{"formula": "Mn2FeTe3", "sg": "R-3c, #167", "xc": "PET-OMat-S (machine-learned potential)", "bulk modulus [GPa]": 33}
{"formula": "CaGa4O7", "sg": "C2/c, #15", "case": "-1% uniaxial strain along [001]", "xc": "PBE", "volume per atom [Å^3/atom]": 14.0, "experiment": "unstrained CaGa4O7 (C2/c): volume 13.36 Å³/atom (diffraction)"}